CClN (Pmmn, orthorhombic) | PBEsol+D3(BJ) (remark: without LO-TO splitting) | highest-frequency Γ mode without LO–TO splitting 2214 cm^-1 [experiment: highest zone-centre phonon = 2210 cm⁻¹ (polycrystal, 78 K, Raman)]